Q: What does rVV10 give for Cu2HgSnSe3Te [Cm]?
A: The electronic density of states near the Fermi level (within about 0.2 eV) is 0.089 states/eV per atom.

Task: estimate the SG4 result for the zinc titanium nitride ZnTiN2 [I-42d, tetragonal] (+1.5% biaxial strain in the (001) plane).
Answer: volume 11.9 Å3/atom

Q: What does rev-vdW-DF2 give for HfZrS2Se2 [Cm, monoclinic] (+3% uniaxial strain along [010])?
A: The volume is 24.0 Å3/atom.

Task: estimate the PBEsol result for GaSb3As4 [P-3m1, trigonal].
Answer: ΔE_f 0.08 eV/atom

Task: estimate the r2SCAN result for VWSi2C4 [P3m1, trigonal] (on the lattice of HfWSi2C4).
Answer: frequency of the lowest Γ-point optical mode (negative values denote imaginary frequencies) 98.29 1/cm

Q: What does HSE06 give for Cu2CoSiSe4 [Fmm2, orthorhombic]?
A: The maximum atom-resolved spin moment is 2.464 μ_B.

Q: What does AM05 give for the barium lithium silver phosphide Ba4LiAg3P4 [Imm2, orthorhombic] (remark: doubtful: it includes the strain energy of another functional's geometry)?
A: The ΔH_mix relative to BaAgP (P63/mmc) and BaLiP (P63/mmc) is -0.262 meV/atom.

Measurements on Ge (Fd-3m) find a shear modulus of 56.46 GPa, a Young's modulus of 130.3 GPa (298 K, quasi-isotropic), a Poisson's ratio of 0.28, a Knoop hardness of 7.65 GPa and a longitudinal speed of sound of 5400 m/s.
Task: estimate the PET-OMAD-S (machine-learned potential) result for ST12 Ge.
Answer: Voigt–Reuss–Hill shear modulus 35.17 GPa, Hill-averaged Young's modulus 86.92 GPa, E − E(diamond structure) 113.5 meV/atom, ν_VRH 0.236, estimated Vickers hardness (empirical correlation) 5.311 GPa and longitudinal sound velocity v_l (polycrystalline) 4.132 km/s